DFT results

Crystal & Symmetry & experiment & Theory & Remark & K_0 [GPa] \\
\hline
Zr2Rh2BiSb & R3m & - & PET-MAD-S 1.6 (machine-learned potential) & - & 136 \\
Si5CGe4 & R3m & - & MACE-MPA-0 (machine-learned potential) & - & 79 \\
Cd6Se2STe3 & P31m & - & GGA-PBEsol & - & 46 \\
Mo3Fe3Al2C2 & P-4m2 & - & GGA-PBE & - & 208 \\
Suzuki phase Na6CdCl8 & - & - & SevenNet-0+D3(BJ) (machine-learned potential) & - & 25 \\
Mo2GeSi3 & Amm2 & - & PET-MAD-S 1.6 (machine-learned potential) & - & 184 \\
Ga3Al3AsP5 & Cm & - & GFN1-xTB (tight binding) & - & 63 \\
GaBP2 & P-4m2 & - & optB88-vdW & - & 109 \\
SnSiO4 & C2221 & - & SevenNet-l3i5+D3(BJ) (machine-learned potential) & - & 15 \\
ilmenite-type NaNbO3 & - & NaNbO3 (Pbcm): bulk modulus = 157.5 GPa (298 K) & PET-OMat-S (machine-learned potential) & - & 75 \\
WMoS2Se2 & Pm & - & GFN1-xTB (tight binding) & doubtful: it relaxed to a cell whose proportions differ from the given one's by over 8% & 54 \\
Ga3AlAs2Bi2 & Cm & - & PET-MAD-S 1.6+D3(BJ) (machine-learned potential) & - & 54 \\
CdIn2 & C2/m & - & GGA-PBEsol & - & 43 \\
Ni4GeSi3 & Amm2 & - & PET-OMat-S (machine-learned potential) & - & 161 \\
Sc4AlN5 & I4/mmm & - & SevenNet-0 (machine-learned potential) & - & 200 \\
Hf2WTiC4 & C2/m & - & MACE-MPA-0 (machine-learned potential) & - & 311 \\
SnSi5C6 & P3m1 & - & GFN1-xTB (tight binding) & - & 200 \\
Mg2Zn2S3Te & Amm2 & - & GGA-PBE & - & 53 \\
Ca4AsSbO & I4mm & - & SevenNet-0+D3(BJ) (machine-learned potential) & - & 52 \\
MgCdZnO3 & P-3m1 & - & GGA-PBE & - & 145 \\
Cu2InAlO4 & C2/m & - & GGA-PBE & - & 139 \\
Cd8Te3SSe4 & R3m & - & Stillinger-Weber (force field) & - & 49 \\
beta-Sn3N4 & - & Sn3N4 (Fd-3m): bulk modulus = 158 GPa (powder, high-pressure X-ray diffraction in argon) & GGA-PBEsol & - & 117 \\
WZ AlAs & - & AlAs (zincblende, F-43m): bulk modulus = 77 GPa & GGA-PBE & - & 67 \\
Li3GaIn2O6 & C2/m & - & MACE-MPA-0 (machine-learned potential) & - & 94 \\
TiW4 & C2/m & - & MACE-MPA-0 (machine-learned potential) & - & 296 \\
Li4ZnCd3As4 & P-43m & - & GGA-PBE & - & 46 \\
Be3ZnSTe3 & R3m & - & MACE-MPA-0+D3(BJ) (machine-learned potential) & - & 65 \\
NbMoN2 & P-6m2 & - & SevenNet-l3i5 (machine-learned potential) & - & 321 \\
NbSiC2 & Cm & - & MACE-MPA-0 (machine-learned potential) & - & 149 \\
MgInAlO4 & R3m & - & MACE-MPA-0 (machine-learned potential) & - & 154 \\
Nb3Au & Pm-3n & - & GGA-PBE & - & 184 \\